Computed values

When LiAgC2 (lithium silver carbide) (P-6m2) (biaxial ε∥ = +1.5%, (0001) plane) is calculated with DFT (PBEsol), the atomic volume is 16.6 Å³/atom.

When Ti2Mo2CN (Imm2) is calculated with DFT (PBEsol), the atomic volume is 12.4 Å³/atom.

We ran HSE06+D3 on C3H5NS2 (P-1) (at a pressure of 6 GPa) and found that its atomic volume is 8.9 Å³/atom. As measured, C3H5NS2 (P-1) at ambient pressure has a volume of 11.34 Å³/atom (120 K, diffraction).

We ran EAM (force field) on titanium (Ti) (Pm-3n) and found that its atomic volume is 18.2 Å³/atom. Measurements on Ti (P63/mmc) find a volume of 17.66 Å³/atom (diffraction).

When AgCu8 intermetallic (P-31m) (uniaxial [1-100] strain of +1%) is calculated with GFN1-xTB (tight binding), the atomic volume is 14.5 Å³/atom.

When TaVPd intermetallic (P4mm) (at a pressure of 1.5 GPa) is calculated with DFT (PBEsol), the atomic volume is 15.0 Å³/atom.

We ran DFT (PBEsol) on MoIrRh3Ni3 intermetallic (P-4m2) and found that its atomic volume is 12.7 Å³/atom.

When CdHgZnTe3 (cadmium mercury zinc telluride) (P3m1) is calculated with DFT (PBEsol), the atomic volume is 32.2 Å³/atom.

When Sr2PtZn intermetallic (R3m) is calculated with PET-MAD-S 1.6 (machine-learned potential), the atomic volume is 33.3 Å³/atom.

When Al7As3Bi2P2 (R3m) is calculated with SG4, the atomic volume is 24.2 Å³/atom.

When HfTiW2C3 (hafnium titanium tungsten carbide) (Cm) is calculated with mBEEF, the atomic volume is 11.7 Å³/atom.

We ran PET-OMAD-S (machine-learned potential) on Y3ZrRh4 intermetallic (P4/mmm) (biaxial ε∥ = +1%, (001) plane) and found that its atomic volume is 18.9 Å³/atom.

We ran SevenNet-0 (machine-learned potential) on Be3CdHg3S7 (beryllium cadmium mercury sulfide) (R3m) (uniaxial [0001] strain of -1%) and found that its atomic volume is 21.1 Å³/atom.

We ran WC on MgMnAu2 (Fm-3m) and found that its atomic volume is 16.5 Å³/atom.

We ran DFT (r2SCAN) on beta-MoGe2 (I4/mmm) (+2.4% biaxial strain in the (100) plane) and found that its atomic volume is 15.6 Å³/atom. Measurements on unstrained MoGe2 (Pnma) find a volume of 15.65 Å³/atom (diffraction).

When BaNiGe2 (barium nickel germanide) (Cmcm) is calculated with hybrid DFT (HSE06), the atomic volume is 21.6 Å³/atom.

When Zr2NiRu (Pmc21) is calculated with DFT (PBEsol), the atomic volume is 16.8 Å³/atom.

When Ir3Al intermetallic (I4/mcm) is calculated with DFT (PBEsol), the atomic volume is 13.9 Å³/atom.

When La5As4Sb (I4/mmm) is calculated with SCAN+rVV10, the atomic volume is 30.5 Å³/atom.

We ran DFT (PBEsol) on Ti4PdCu intermetallic (P4/mmm) and found that its atomic volume is 15.2 Å³/atom.

We ran rev-vdW-DF2 on hexagonal Ge2Bi2Te5 (P-3m1) (-2.4% biaxial strain in the (0001) plane) and found that its atomic volume is 30.5 Å³/atom.

When C5H7N11O6 (P-1) is calculated with HSE06+D3(BJ) (remark: doubtful: the cell isn't fully relaxed), the atomic volume is 10.1 Å³/atom. As measured, it has a volume of 9.97 Å³/atom (150 K, diffraction).

We ran DFT (PBEsol) on Cu2MoO4 (copper molybdenum oxide) (Fd-3m) and found that its atomic volume is 11.0 Å³/atom.

We ran HSE06+D3(BJ) on palladium diselenide (PdSe2) (Pa-3) and found that its atomic volume is 19.0 Å³/atom. Experiment gives PdSe2 (Pbca) a volume of 21.20 Å³/atom (diffraction).

We ran PET-MAD-S 1.6 (machine-learned potential) on NaInHfF6 (sodium indium hafnium fluoride) (P312) and found that its atomic volume is 18.3 Å³/atom.

We ran rev-vdW-DF2 on MnPdS3Se (Cm) and found that its atomic volume is 17.9 Å³/atom.

When zinc diarsenide (ZnAs2) (I4122) is calculated with DFT (r2SCAN), the atomic volume is 21.5 Å³/atom. Experimentally, ZnAs2 (P21/c) has a volume of 23.29 Å³/atom (diffraction).

We ran DFT (PBEsol) on Sc2Ru3Co (R-3m) (+1% uniaxial strain along [0001]) and found that its atomic volume is 15.2 Å³/atom.

When MnNi2 intermetallic (P21/m) (uniaxial [100] strain of +1.5%) is calculated with DFT (r2SCAN) (remark: doubtful), the atomic volume is 11.4 Å³/atom.

We ran DFT (LDA) on Sc2Ag2Cu2InSn (P-4m2) and found that its atomic volume is 16.8 Å³/atom.

We ran DFT (PBEsol) on AlBN2 (Pca21) (biaxial ε∥ = +3%, (001) plane) and found that its atomic volume is 8.1 Å³/atom.

We ran DFT (r2SCAN) on MgCd2SSe2 (Imm2) and found that its atomic volume is 26.7 Å³/atom.